DFT results

orthorhombic lanthanum titanium trioxide by PBEsol → V/N 12.0 A^3/atom [experimental value: volume = 12.52 Å³/atom (diffraction)]
Sr2Pt2In [C2/c] by r2SCAN → V/N 25.2 A^3/atom [experimental value: volume = 24.86 Å³/atom (diffraction)]
Ti2Pt2InSb [I-42d] by MS0 → V/N 19.5 A^3/atom
Cd4OSe3 [Pmn21] by HSE06 → V/N 25.3 A^3/atom
CaMgMo2O8 [#89] by r2SCAN → V/N 11.7 A^3/atom
MgZrAuIn [#216] by SOGGA → V/N 19.6 A^3/atom
ordered Sn0.5Si0.4Ge0.1 [#8] by r2SCAN → V/N 27.3 A^3/atom
RbInTe [#11] by PBEsol → V/N 38.4 A^3/atom
SnAs (tin monoarsenide) [#160] by rVV10 → V/N 30.3 A^3/atom
LiGaSi2O6 clinopyroxene [#15] by HSE06 → V/N 10.2 A^3/atom [experimental value: volume = 10.13 Å³/atom (323 K, diffraction)]
Cs4HF2Br [#47] by r2SCAN → V/N 34.4 A^3/atom
D0a NbNi3 by PBEsol → V/N 11.9 A^3/atom [experimental value: volume = 12.32 Å³/atom (diffraction)]
RbVCl6 [#12] by PBEsol → V/N 27.6 A^3/atom
Ag3Pd3Sn2 [#25] by PBEsol → V/N 16.7 A^3/atom
InScAl2O6 [#8] by r2SCAN → V/N 10.0 A^3/atom
PdAu2Sn6 [C2/m] by PBEsol → V/N 25.6 A^3/atom
Ba6Zn6Ge3SnSi2 [#189] by PET-MAD-S 1.6 (machine-learned potential) → V/N 27.9 A^3/atom
V5MnFe4 [#123] by MACE-MPA-0 (machine-learned potential) → V/N 11.8 A^3/atom
La2MnRh4B4 [#12] by MACE-MPA-0 (machine-learned potential) → V/N 14.4 A^3/atom
Ti2Ta2Pt4Al5Cu3 [#42] by EAM (force field) (remark: doubtful: it relaxed to a cell whose proportions differ from the given one's by over 8%) → V/N 15.2 A^3/atom
Mn2IrRh2PtGa2 [#115] by PBEsol → V/N 13.7 A^3/atom
Hf2SiGeO8 [I-4m2] by r2SCAN → V/N 11.1 A^3/atom
Na2RaSnSe4 [I-42m] by r2SCAN → V/N 31.1 A^3/atom
Y2Ag2Ga3 [#12] by PET-MAD-S 1.6 (machine-learned potential) → V/N 20.1 A^3/atom